First-principles data

Calculations on a nanosheet of ordered HfSe1.5S0.5 (+0.8% uniaxial strain along a shortest lattice vector) with revTPSS yield a theoretical VBM–CBM gap of 0.62 eV.
Calculations on Cu3In3Sb2 (space group Pmm2) with TPSS yield a mean density of states in a window of roughly ±0.2 eV centred on EF of 0.389 states/eV per atom.
With optB88-vdW, we obtain for ScTaO4 (space group P21/c) (-3.6% biaxial strain in the (001) plane, other dimensions held) a theoretical VBM–CBM gap of 3.95 eV.
With PBE, we obtain for rhombohedral RuNiGe4 (space group R-3m) (+2% uniaxial strain along [11-20], other dimensions held) a mean density of states in a window of roughly ±0.2 eV centred on EF of 0.498 states/eV per atom, a strain energy per atom of 2.826 meV/atom and a uniaxial stress (+ tensile, − compressive) of 2.527 GPa.
With PBEsol0, we obtain for β-Y2Si2O7 (+3.38% shear strain between [010] and [100]) a theoretical direct gap Eg,dir of 7.136 eV.
With SevenNet-l3i5 (machine-learned potential), we obtain for orthorhombic TiCo2NiSi2 (space group Pmn2_1) a lowest optical-branch frequency at the BZ center (negative for an imaginary mode) of 75.71 cm⁻¹.
With SevenNet-0 (machine-learned potential), we obtain for orthorhombic KBiHf2O6 (space group Amm2) a lowest optical-branch frequency at the BZ center (negative for an imaginary mode) of 40.45 cm⁻¹.
Calculations on monoclinic YTaO4 (space group P2_1) (+1% biaxial strain in the (001) plane) with PBEsol yield an atomic volume of 11.9 Å³ per atom. When unstrained YTaO4 (P2/c) is measured, the volume is 12.21 Å³/atom (diffraction).
Calculations on B2TaNbO8 (space group I-4m2) with LDA yield a static εr of 14.8.
With r2SCAN+SOC, we obtain for cubic In4PN3 (space group P-43m) an isotropic shear modulus μ (Hill approximation) of 44.93 GPa, a Young's modulus (Voigt–Reuss–Hill average) of 119.1 GPa, an elastic stiffness constant C11 of 150.4 GPa, an elastic stiffness constant C12 of 95.16 GPa, an elastic stiffness constant C44 of 62.28 GPa and a Poisson's ratio (Hill) of 0.325.
Calculations on cubic LiLaHfTiO6 (space group F-43m) with HSE06 yield a theoretical VBM–CBM gap of 3.86 eV.
With PET-OMat-S (machine-learned potential), we obtain for hexagonal MoReSe4 (space group P-6m2) (remark: doubtful: it includes the strain energy of another functional's geometry) a formation energy of -0.37 eV/atom.
Calculations on L10 FePt (+1.6% biaxial strain in the (001) plane, other dimensions held) with MEAM (force field) yield a strain energy per atom of 10.59 meV/atom and an average in-plane normal stress (+ tensile, − compressive) of 7.595 GPa.
Calculations on anatase TiO2 (space group I4_1/amd) (-0.5% uniaxial strain along [110]) with Buckingham (force field) yield an atomic volume of 11.3 Å³ per atom. As measured, unstrained TiO2 (I41/amd) has a volume of 11.37 Å³/atom (298 K, diffraction).
With SevenNet-l3i5 (machine-learned potential), we obtain for In2GaAsN4 (space group I-4) an elastic stiffness constant C11 of 155.8 GPa, an elastic stiffness constant C12 of 114.4 GPa, an elastic stiffness constant C13 of 107.2 GPa, an elastic stiffness constant C33 of 165.4 GPa and an elastic stiffness constant C44 of -193.7 GPa.
Calculations on AlBNAs (space group P-6m2) with PBE+D3(BJ) yield a calculated density of 3.229 g/cc, a mean nearest-neighbour distance of 1.879 Å, a unit cell dimension a of 3.254 Å, a length of lattice vector c of 7.106 Å and a ⟨dNN⟩ (As site, 3-fold coordination) of 1.879 Å.
Calculations on hexagonal ordered Na0.5Li0.5Te (space group P6_3/mmc) (-0.75% biaxial strain in the (0001) plane) with PBEsol yield an εzz (z normal to the (0001) plane) of 0.187 %.
Calculations on orthorhombic YAgSTe (space group Pmm2) with r²SCAN yield a formation energy of -1.25 eV/atom.
Calculations on 1T-NbSe2 (space group P-3m1) with optB88-vdW yield a lowest optical-branch frequency at the BZ center (negative for an imaginary mode) of 142.7 cm⁻¹.
Calculations on monoclinic ordered Hf0.5Ti0.5O2 (space group Pc) (+0.5% biaxial strain in the (001) plane) with PBE yield a first-shell O bond distance (max.) of 2.183 Å and an εzz (z normal to the (001) plane) of -0.491 %.
With LDA, we obtain for orthorhombic ordered Sn0.5Ge0.5S (space group Pmn2_1) a CBM effective mass of 0.19 m₀.
With PET-OMat-S+D3(BJ) (machine-learned potential), we obtain for rhombohedral Hg2NBr (space group R3m) a formation energy of 0.38 eV/atom. In the lab, Hg2NBr (phase not stated) shows a formation enthalpy of 15 kcal/mol.
Calculations on trigonal Cd2ZnSe3 (space group P3m1) (+1.5% biaxial strain in the (11-20) plane) with PBEsol yield a unit cell dimension a of 4.217 Å, a length of lattice vector c of 21.07 Å, a calculated density of 5.479 g/cc, a mean nearest-neighbour distance of 2.551 Å, a shortest Zn–neighbor distance in the first coordination shell of 2.460 Å and a first-shell Zn bond distance (max.) of 2.547 Å.
Calculations on defect chalcopyrite HgGa2Se4 (+1.5% uniaxial strain along [001]) with LDA yield a CBM effective mass of 0.09 m₀.